compound; space group; case; method; remark; result; lab value
Mg2AgO6Cl; R3, No. 146; -; GGA-PBEsol; -; D(E) averaged from about 0.2 eV below to about 0.2 eV above E_F 0.892 states/eV per atom; -
C6H4F8N2O6; P-1, No. 2; -1.5% [100] uniaxial strain; HSE06+D3; -; volume 11 Å^3/atom; unstrained C6H4F8N2O6 (P-1): volume 11.69 Å³/atom (293 K, diffraction)
K4Te3Se; Pm, No. 6; -; r2SCAN meta-GGA; doubtful; conduction-band effective mass 0.84 mₑ; -
hexagonal Ta2N; P-31m, No. 162; +2.4% [1-100] uniaxial strain; HSE12; -; "D(E) averaged from about 0.2 eV below to about 0.2 eV above E_F 0.247 states/eV per atom; E_strained − E_unstrained 9.270 meV/atom; uniaxial stress (tension positive) 9.692 GPa"; -
Pb3Ag2Zn2P4; P-3m1, No. 164; -; HSE06 hybrid DFT; -; D(E) averaged from about 0.4 eV below to about 0.4 eV above E_F 0.105 states/eV per atom; -
Li2ThBi2; P-3m1, No. 164; -; r2SCAN meta-GGA; -; formation energy -0.7 eV per atom; -
CrAl4; I4/m, No. 87; nonmagnetic calculation; HSE06 hybrid DFT; -; theoretical E_g 0.0 eV; -
C12H10Cl2CdN2O4; P-1, No. 2; -; DSH; -; theoretical minimum direct band gap 5.855 eV; -
Ag8CuSn3; P3m1; -; r2SCAN meta-GGA; doubtful; D(E) averaged from about 0.4 eV below to about 0.4 eV above E_F 0.347 states/eV per atom; -
C4H10F4SiS2; P21/c; on the lattice of C4H10F4GeS2; GW (G0W0 from r2SCAN); -; theoretical minimum direct band gap 8.541 eV; -
C6H6Al2F2O4; P-1, No. 2; -; r2SCAN+D4; -; volume 10 Å^3/atom; -
Ca3PClBr2; P4/mmm, No. 123; same cell size and shape as Ca3AsClBr2; SCAN; -; direction-averaged hole mass m_h (harmonic mean) 0.473 mₑ; -
moissanite-6H (SiC); -; shear strain of +2.25% between the [1-100] and [11-20] directions; SCAN; -; "direction-averaged hole mass m_h (harmonic mean) 0.660 mₑ; median optical excitation energy 8.020 eV"; unstrained SiC (6H, P63mc): hole mass 1 m_e
UNi2Ge2; I4/mmm; +1% biaxial strain in the (100) plane; HSE06 hybrid DFT; -; theoretical E_g 0.0 eV; unstrained UNi2Ge2 (ThCr2Si2 type, I4/mmm): band gap 0 eV (a metal, no gap)
6H-BaRuO3; P6_3/mmc, No. 194; -; SevenNet-l3i5 (machine-learned potential); -; volume 14 Å^3/atom; BaRuO3 (R-3m): volume 13.78 Å³/atom (diffraction)
YGa; Cmcm, No. 63; +2% [100] uniaxial strain; GGA-PBEsol; -; "D(E) averaged from about 0.2 eV below to about 0.2 eV above E_F 0.825 states/eV per atom; average Fermi velocity 3.065 10⁵ m/s; E_strained − E_unstrained 2.140 meV/atom; uniaxial stress (tension positive) 1.575 GPa"; -
Hf4TeS; Amm2, No. 38; -; HSE06 hybrid DFT; -; D(E) averaged from about 0.4 eV below to about 0.4 eV above E_F 0.338 states/eV per atom; -
ZrTa2SnSe8; P2/m, No. 10; +2% strain along the [010] axis, no transverse cell relaxation; r2SCAN+rVV10; doubtful: the cells may differ in a second way, such as a distortion that only some of them made, so their differences needn't come from the stated change; "average nearest-neighbor distance 2.605 angstrom; minimum first-shell distance around Zr 2.681 angstrom; maximum distance from Zr to its first-shell neighbors 2.688 angstrom"; -
LaPdSi2; Cmcm, No. 63; -; r2SCAN+SOC; -; D(E) averaged from about 0.2 eV below to about 0.2 eV above E_F 0.362 states/eV per atom; -
Pt5Ag; P4/mmm, No. 123; +0.8% (100) biaxial strain; HSE06 hybrid DFT; -; volume 16 Å^3/atom; -
Ba2PbRu3O9; R-3m, No. 166; -; GGA-PBEsol; -; volume 13 Å^3/atom; -
C5H5Cl3Zr; P2_1/m, No. 11; at 1.5 GPa; PET-MAD-S 1.6+D3(BJ) (machine-learned potential); doubtful: it relaxed to a cell whose proportions differ from the given one's by over 8%; volume 13 Å^3/atom; -
CdZr3O; Cmcm, No. 63; -; MACE-MPA-0 (machine-learned potential); -; formation energy -1.1 eV per atom; -
CaNiCl6; R-3, No. 148; -; HSE12s; -; "theoretical minimum direct band gap 2.060 eV; direction-averaged hole mass m_h (harmonic mean) 2.250 mₑ"; -
HfTiO4; P-4m2, No. 115; same cell size and shape as HfSnO4; r2SCAN meta-GGA; -; theoretical minimum direct band gap 2.746 eV; -
Pb2TaO4; I4/mmm, No. 139; -; r2SCAN meta-GGA; -; volume 15 Å^3/atom; -
Hg6SSeTe4; P3m1, No. 156; -; Stillinger-Weber (force field); -; K_0 47 GPa; -
Na2TiWN4; I-4; -; GGA-PBEsol; -; volume 15 Å^3/atom; -
BiSbSe2Te; P3m1; -; rev-vdW-DF2; -; volume 31 Å^3/atom; -
Pb3SnSeSTe2; Pm, No. 6; Pm chemical order, 40% hetero-pairs; HSE06 hybrid DFT; -; formation energy -0.4 eV per atom; -
W2Mo2SeTe7; P3m1, No. 156; -1% [1-100] uniaxial strain; DFT-LDA; -; theoretical minimum direct band gap 0.546 eV; -
Zn3InAlSe6; R3, No. 146; +3% (0001) biaxial strain, out-of-plane dimension fixed; r2SCAN meta-GGA; -; "photon energy at which the absorption coefficient reaches 10 μm⁻¹ 3.114 eV; reflectance at 589 nm 22.00 %; RI at 589 nm 2.759; extinction coefficient at 589 nm 0.138; RI at 193 nm 2.323; extinction coefficient at 193 nm 1.993"; -